First-principles data

compound & space group & system & functional & remark & result & experiment \\
\hline
Ca1 Ge1 Hg1 Sb2 & P$\bar{6}$m2, no. 187 & - & PBEsol & - & V/N 30 Å³ per atom & - \\
rhombohedral perovskite lanthanum aluminium oxide & - & uniaxial [11$\bar{2}$0] strain of +0.75% & PBEsol & - & V/N 11 Å³ per atom & unstrained LaAlO3 (R-3c): volume 10.85 Å³/atom (diffraction) \\
Al1 Ga1 In2 O6 & R3, no. 146 & biaxial ε$_∥$ = +2.4%, (0001) plane & PBE & - & theoretical band-gap energy 1.7 eV & - \\
BaMn2Bi2 & I4/mmm & +3.6% biaxial strain in the (100) plane, other dimensions held & LDA & - & maximum atom-resolved spin moment 3.808 μB & unstrained BaMn2Bi2 (ThCr2Si2-type, I4/mmm): ordered moment 3.83 μB (single crystal, for Mn, 4 K, single-crystal neutron diffraction) \\
Ba1 Hf1 O6 Pb1 Zr1 & Pmmm, no. 47 & uniaxial [010] strain of +2% & revPBE & - & theoretical min. direct gap 3.553 eV & - \\
Li2 Nb1 O6 Ta1 & R3, no. 146 & P = 2 GPa & PBEsol & - & V/N 10 Å³ per atom & - \\
WMo2Si6 & C222 & -2% uniaxial strain along [100] & HSE06 & doubtful: the step to a band edge, which was taken from another method's bands, may not hold here & theoretical band-gap energy 0.5 eV & - \\
Ge1 N2 O1 Si1 & Cm, no. 8 & -2.25% biaxial strain parallel to (100), zero out-of-plane strain & LDA & - & conduction-band effective mass 0.42 m_0 & - \\
nickel monogermanide & P6$_3$/mmc, no. 194 & - & PET-OMat-S (machine-learned potential) & - & V/N 14 Å³ per atom & NiGe (Pnma): volume 13.40 Å³/atom (diffraction) \\
ScPb2BiO6 & Fm-3m & - & PBEsol & - & V/N 14 Å³ per atom & - \\
zinc-blende ZnTe & - & - & LDA & - & V/N 27 Å³ per atom & volume 28.08 Å³/atom (diffraction) \\
ZrSnGe4Si2O16 & Cm & -2.4% uniaxial strain along [001] & r2SCAN & - & reciprocal of the direction-averaged inverse hole effective mass 1.495 m_0; E$_{strain}$ 5.933 meV/atom; uniaxial stress (+ tensile, − compressive) -7.682 GPa & - \\
Cl1 Cs2 P1 Zr1 & P$\bar{6}$m2, no. 187 & - & r2SCAN & - & crystallographic density D$_x$ 3.442 g/cm^3; mean NN distance 3.082 angstrom; lattice constant a 4.450 angstrom; c-axis lattice parameter 11.91 angstrom; mean bond length between the Zr site and its 3 nearest neighbours 2.569 angstrom & - \\
Gd1 Sc1 Te2 & R$\bar{3}$m, no. 166 & uniaxial [1$\bar{1}$00] strain of -0.8% & PBEsol & doubtful & density of states within about 0.2 eV of the Fermi energy 1.026 states/eV per atom; spin polarisation of the electronic states near the Fermi level -45.36 % & - \\
C2 Ge3 Si3 & Pmm2, no. 25 & - & PBEsol & - & longest Ge bond length in the first coordination shell 2.402 angstrom & - \\
As2S3 & C2/m & on the lattice of As2Se3 & GW (G₀W₀@PBE) & - & theoretical min. direct gap 1.322 eV & unstrained As2S3 (phase not stated): smallest direct gap 2.9 eV (single crystal, optical absorption and reflectivity) \\
scandium orthoborate & R$\bar{3}$c, no. 167 & in the unit cell of GaBO$_3$ & PBE & - & theoretical min. direct gap 4.675 eV & - \\
Al1 S4 V1 & P$\bar{6}$m2, no. 187 & - & PBE+D3(BJ) & - & net spin moment 0.2 μB per atom & - \\
Sn2HfGeP4 & Cm & - & PBEsol & - & reciprocal of the direction-averaged inverse hole effective mass 0.602 m_0 & - \\
C2 Mo1 W1 & P6$_3$/mmc, no. 194 & biaxial ε$_∥$ = +1.5%, (0001) plane & PBEsol & - & out-of-plane strain normal to (0001) -0.663 % & - \\
CaZrPd2Pb & Cmmm & - & rSCAN & doubtful: it includes the strain energy of another functional's geometry & formation energy per atom -0.6 eV atom⁻¹ & - \\
Ga2Se2Te & - & sheet & PBEsol & doubtful & electron work function 5.4 eV & - \\
3C-SiC & F-43m & +2.4% uniaxial strain along [001], other dimensions held & GFN1-xTB (tight binding) & - & E$_{strain}$ 6.568 meV/atom; uniaxial stress (+ tensile, − compressive) 7.714 GPa & - \\
C6 Si5 Sn1 & Cm, no. 8 & biaxial ε$_∥$ = +1.2%, (001) plane & r2SCAN & - & theoretical min. direct gap 1.535 eV & - \\
Co3Cu3Sn2 & Pmm2 & - & PBE & - & density of states within about 0.2 eV of the Fermi energy 0.923 states/eV per atom; spin polarisation of the electronic states near the Fermi level -49.45 %; maximum atom-resolved spin moment 1.137 μB & - \\
chromic anhydride & Ama2, no. 40 & - & PBE & doubtful & conduction-band effective mass 6.14 m_0 & - \\
Ba2 Br1 Cl5 Cs2 & Cmmm, no. 65 & - & PBEsol & - & V/N 43 Å³ per atom & - \\
Al2 Se1 Te1 & R3m, no. 160 & - & PBE+D3 & - & wavenumber of the lowest-lying optical phonon at the Brillouin zone centre (negative if imaginary) 56.22 cm-1 & - \\
Bi2 Ca1 O4 & Fd$\bar{3}$m, no. 227 & - & PBE & - & V/N 18 Å³ per atom & - \\
tetragonal barium metatitanate & - & - & PBE & - & average electronic part of the relative permittivity 6.350; zero-frequency electronic refractive index (directional average) 2.520; refractive index difference n$_e$ − n$_o$ -0.077 & electronic permittivity 5.76 (square of refractive index), refractive index 2.4 (average), size of the birefringence 0.097 (single crystal, at 450 nm) \\
Li2 Pb1 Sn1 & P4/mmm, no. 123 & uniaxial [110] strain of +3% & MACE-MPA-0 (machine-learned potential) & - & E$_{strain}$ 1.279 meV/atom; uniaxial stress (+ tensile, − compressive) 0.582 GPa & - \\
B1 Fe1 V1 & Pmma, no. 51 & - & PBE & - & theoretical E$_g$ sampled on the k-grid (possibly larger than the full-zone gap, set to 0 when less than 0.1 eV) 0.00 eV & - \\